Calculated properties

compound; space group; case; theory; result; measured
hexagonal Ba3O9SrTa2; P6_3/mmc; -; r²SCAN; "crystallographic density Dx 6.70 g/cm^3; energy relative to competing phases 15 meV/atom; E_coh 6.55 eV/atom"; -
tetragonal B2Rh5Sc2Zn; P4/mbm; -; r²SCAN; "crystallographic density Dx 8.78 g/cm^3; energy relative to competing phases -95 meV/atom; E_coh 5.80 eV/atom; Fermi-level density of states 0.45 per eV per atom"; -
orthorhombic NaOSr2; Cmme; -; r²SCAN; "crystallographic density Dx 2.33 g/cm^3; energy relative to competing phases 52 meV/atom; E_coh 3.32 eV/atom; Fermi-level density of states 0.45 per eV per atom"; -
MoSeS; P-3m1; -; HSE06; "theoretical minimum direct band gap 1.99 eV; theoretical fundamental gap including spin–orbit effects 1.30 eV"; MoSeS (P3m1): optical gap = 1.78 eV (film, 1 layer, 0 K, photoluminescence of the neutral exciton)
triclinic B2ClLaO4; P-1; -; r2SCAN+rVV10; ΔEf -3.00 eV/atom; -
monoclinic CaLiMgN3Si; C2/m; -; r2SCAN+rVV10; volume per atom 11.5 Å^3/atom; -
orthorhombic Ag3PSe4; Pmn2_1; -; HSE06 with spin-orbit coupling where it matters, averaged at 300 K, over all directions; average hole effective mass (HSE06) 1.09 m₀; -
tetragonal CuRh3Zn4; I4/mmm; -; r²SCAN; "crystallographic density Dx 10.05 g/cm^3; energy relative to competing phases -2 meV/atom; E_coh 3.68 eV/atom; Fermi-level density of states 0.25 per eV per atom"; -
rhombohedral Ba3O9Ru2; R-3c; -; r²SCAN; bulk modulus 79 GPa; -
triclinic CuLaO8W2; P-1; -; r²SCAN; "Wulff shape elongation 1.158; equilibrium crystal shape (ECS) flatness 1.02; area fraction of the dominant facet family in the Wulff shape 28 %; Wulff-averaged surface energy 0.54 J m-2; E_f of a 5 nm nanoparticle -2.405 eV/atom; Wadell sphericity of the Wulff polyhedron 0.87"; -
monoclinic Co32Ge8HSi24; Cm; ISPIN = 1; r²SCAN; ΔEf -0.28 eV/atom; -
orthorhombic CrGe2Zr; Pbam; -; r²SCAN; "maximum local moment m_max 2.72 Bohr magnetons; spontaneous magnetization 0.00 T; absolute value of the spin polarization at EF 0.00 %; energy of the lowest non-ferromagnetic order relative to the ferromagnetic state -73 meV per magnetic atom"; -
spinel MgSc2Te4; -; -; r2SCAN+rVV10; theoretical energy gap 0.74 eV; -
Ba6PtTi5O18; P3m1; -; HSE06; theoretical energy gap 3.63 eV; -
Pb6GeO8; F-43m; -; HSE06; theoretical energy gap 3.22 eV; -
Ce3Pt3Sb4; I-43d; interstitial H; the study of a defect (r2SCAN+rVV10, against HSE06's band edges); defect formation energy at mid-gap under the most favorable growth conditions 1.00 eV; -
rhombohedral B2O6Sr3; R-3c; -; DD-r2SCANH with spin-orbit coupling; offset of the lowest direct gap above the band gap computed with DD-r²SCANH 0.03 eV; -
tetragonal Ge2Hf2Nb(221) slab; P4/mbm; -; r²SCAN; specific surface energy 2.03 J m-2; -
rhombohedral Ca3LiO6Ru; R-3c; -; HSE06; "theoretical minimum direct band gap 2.85 eV; theoretical fundamental gap including spin–orbit effects 2.82 eV"; -
Ag2GaAlS4; I-4; -; r²SCAN; "crystallographic density Dx 4.28 g/cm^3; energy relative to competing phases 1 meV/atom; E_coh 3.77 eV/atom"; -
orthorhombic AlFeMn2; Imm2; -; r²SCAN; bulk modulus 105 GPa; -
monoclinic Ca2InPd2; C2/c; -; r²SCAN; ΔEf -0.77 eV/atom; -
triclinic Ag16Al8In8PoSe31; P1; -; HSEsol; volume per atom 25.8 Å^3/atom; -
tetragonal BaLa2MnO5; P4/mbm; -; r²SCAN; magnetization M 0.33 μ_B/atom; -
orthorhombic Bi2Tl2Y5; Cmce; -; r2SCAN+rVV10; "crystallographic density Dx 8.04 g/cm^3; energy relative to competing phases -11 meV/atom; E_coh 4.31 eV/atom; Fermi-level density of states 0.43 per eV per atom"; -
triclinic Ga2Mn; P-1; -; r²SCAN; "crystallographic density Dx 7.12 g/cm^3; energy relative to competing phases 84 meV/atom; E_coh 3.07 eV/atom; Fermi-level density of states 0.46 per eV per atom"; -
orthorhombic IrPTe; Pbca; -; derived from HSE06, and from the study of doping limits (r2SCAN, against HSE06's band edges); energy span from the hole-doping limit to the electron-doping limit 1.26 eV; -
trigonal NO2Zr6; P-31m; -; r²SCAN; "elastic shear modulus 102 GPa; tensile modulus 255 GPa"; -
orthorhombic CN2Pb; Pnma; scheme: MBD-FI, parts: layers; HSE06+MBD-FI (on r2SCAN+rVV10's structures); E_exf (HSE06+MBD-FI) 16.6 meV Å⁻²; -
hexagonal AuMgY; P-62m; -; r²SCAN; ΔEf -0.74 eV/atom; -
zabuyelite (Li2CO3); C2/c; (001) surface; r²SCAN; IP 6.39 eV; -
tetragonal Ga4Sb2SeSn; I-42m; Si incorporated on the Sb sublattice (Si_Sb); the study of a defect (r2SCAN+rVV10, against HSE06's band edges); defect formation energy at mid-gap under the most favorable growth conditions 0.20 eV; -